First-principles data

1. Ir6PbGe5 in R32: GGA-PBEsol enthalpy of formation -0.21 eV atom⁻¹
2. Ca10CuAg in I4/mmm, +1.2% biaxial strain in the (110) plane: r²SCAN frequency of the lowest Γ-point optical mode (negative values denote imaginary frequencies) 47.65 1/cm
3. tetragonal Zn$_4$Ag$_3$Pd in P4/mmm, No. 123: r²SCAN V/N 15.1 A^3/atom
4. CaAuSb in Amm2: PET-OMAD-S (machine-learned potential) V/N 24.9 A^3/atom; vs measured: CaAuSb (P63/mmc): volume = 23.85 Å³/atom (diffraction)
5. hexagonal W$_2$ZrC in P6$_3$/mmc, No. 194: r²SCAN enthalpy of formation 0.04 eV atom⁻¹
6. monoclinic magnesium metavanadate (MgV$_2$O$_6$) in C2/m, No. 12, -0.8% biaxial strain in the (001) plane: GGA-PBEsol (remark: doubtful: this method may have relaxed the cell to another structure than the given one) strain energy per atom 0.252 meV/atom, ⟨σ$_∥$⟩ (tension positive) -0.379 GPa
7. tetragonal SnZn$_2$SrGe in I4mm, No. 107: HSE (remark: without LO-TO splitting) maximum zone-center phonon frequency (no LO-TO splitting) 209 1/cm
8. tetragonal AgMg$_2$BaGe in I4mm, No. 107: MS2 (remark: doubtful: it includes the strain energy of another functional's geometry) enthalpy of formation -0.37 eV atom⁻¹